DFT results

orthorhombic RbH2I (Pmmn, no. 59) by HSE06 → computed electronic band gap 5.26 eV
trigonal Cd5MgSe4Te2 (P3m1, no. 156) by SCAN0 → computed electronic band gap 1.87 eV
tetragonal PdIn2 (I4/mcm, no. 140), (100) in-plane biaxial strain of -0.8% by r2SCAN → computed electronic band gap 0.00 eV
cubic CaAu5 (F-43m, no. 216) by HSE06 → computed electronic band gap 0.00 eV [measured: band gap 0 eV (AuBe5 type, a metal, no gap)]
hexagonal CaYPt4Zn2 (P-6m2, no. 187) by r²SCAN+SOC → computed electronic band gap 0.00 eV
tetragonal YAuCuSi2 (I-4m2, no. 119) by HSE06 → computed electronic band gap 0.00 eV
Ni2TaPO7 (Cm) by r2SCAN (remark: not the ground state) → computed electronic band gap 2.11 eV
rhombohedral B2PSb (R3m, no. 160), (0001) plane strained biaxially by +4.5%, remaining dimensions unchanged by HSEsol → computed electronic band gap 1.14 eV
rhombohedral InGa2AlO6 (R-3, no. 148), (0001) plane strained biaxially by +1.5%, remaining dimensions unchanged by PBEsol → computed electronic band gap 2.29 eV
triclinic SnPbCl2I2 (P-1, no. 2) by HSE06 → computed electronic band gap 2.98 eV
orthorhombic Zn4GaSn (Pmmm, no. 47) by HSE06 → computed electronic band gap 0.00 eV
tetragonal AgCuIn2Se4 (I-4, no. 82), applied [001]–[100] shear of +4.5% by HSE06 → computed electronic band gap 0.79 eV [measured: AgCuIn2Se4 (alloy, I-42d): band gap 1.14 eV (film, optical absorption)]